Computed values

formula  space group  case  measured  theory  remark  result
SrCaTi2O6  I-42m  -1.6% biaxial strain in the (001) plane  -  PBEsol  -  strain normal to the (001) plane 1.135 %
ordered Ga0.5Al0.5Sb  Cm, monoclinic  +2.4% axial strain in the [100] direction  -  PET-OMAD-S (machine-learned potential)  -  energy relative to the unstrained cell 4.121 meV/atom; uniaxial stress, positive in tension 1.937 GPa
Ti3NbSi2C2  Pmmm, orthorhombic  at a pressure of 16 GPa  -  r2SCAN  -  density of states within about 0.2 eV of the Fermi level 0.363 states/eV per atom
Ta4MnS8  P6_3/mmc, hexagonal  -  Mn0.25TaS2 (alloy): ordered moment = 4.2 μB (for Mn, 4.2 K)  PBE  -  largest spin moment on one atom 3.887 μB
SnSi3CGe3  Cm  -  -  PBE  -  shortest distance from Sn to its first shell of neighbours 2.263 Å; longest distance from Sn to its first shell of neighbours 2.263 Å
RbV2O5  Pmmn, orthorhombic  -  -  PBE  -  calculated band gap 0.46 eV
MnVO3  R-3, rhombohedral  at a pressure of 6 GPa  -  PBEsol  doubtful  density of states within about 0.2 eV of the Fermi level 0.401 states/eV per atom; spin polarisation near the Fermi level -58.11 %
NaNbO3  R3c  +1.5% uniaxial strain along [0001]  unstrained NaNbO3 (Pbcm): band gap = 3.26 eV  HSE06@PBE  -  calculated band gap 4.77 eV
ordered Ba0.5Sr0.5ZrO3  P4/mmm, tetragonal  -  -  LDA  doubtful: it includes the strain energy of another functional's geometry  formation energy -3.73 eV per atom
8H-zinc sulfide  P6_3mc, hexagonal  under biaxial strain of +1.6% in the (0001) plane  unstrained ZnS (phase not stated): electron mass = 0.27 m_e  PBE  -  mean electron effective mass 0.17 electron masses
Zr3Si3N8  R3  +1.6% uniaxial strain along [0001]  -  SevenNet-l3i5 (machine-learned potential)  -  energy relative to the unstrained cell 2.761 meV/atom; uniaxial stress, positive in tension 4.603 GPa
Ba4Ti3O10  Cmce  -2.25% uniaxial strain along [010]  -  PBEsol  -  longest distance from Ba to its first shell of neighbours 2.845 Å; mean transverse strain 0.476 %
Ta5B6  Cmmm  -  -  r2SCAN+rVV10+SOC  doubtful: it includes the strain energy of another functional's geometry  formation energy -0.86 eV per atom
Zn2PCl  P3m1  -  -  PBE+D3(BJ)  -  formation energy -0.45 eV per atom
NbSnC2  P-4m2, tetragonal  -  -  PBEsol  without LO-TO splitting  highest zone-center phonon frequency 620 cm⁻¹
hexagonal germanium dioxide  -  -  volume = 13.54 Å³/atom (298 K, diffraction)  PBE  -  volume 14.0 Å³ per atom